Simulation summary

- chalcopyrite CuInTe2, shear strain of +1.8% between the [110] and [001] directions: PBEsol (remark: doubtful: the gap is so narrow that the bands may be crossed or inverted) calculated Eg 0.0 eV [experiment: unstrained CuInTe2 (I-42d): band gap = 0.95 eV]
- ilmenite-type NaNbO3 (space group R-3), +2% biaxial strain in the (0001) plane, other dimensions held: GLLB-SC calculated Eg 6.6 eV [experiment: unstrained NaNbO3 (Pbcm): band gap = 3.4 eV (approximate typical value)]